* trigonal tellurium (P3₁21): r2SCAN+D3(BJ) (remark: without LO-TO splitting) top zone-centre optical mode 137 cm^-1 [expt.: highest zone-centre phonon 140 cm⁻¹ (trigonal, 300 K, Raman scattering)]
* GaAlSc₂N₄ (Pmmm): PET-OMat-S (machine-learned potential) (remark: without LO-TO splitting) top zone-centre optical mode 690 cm^-1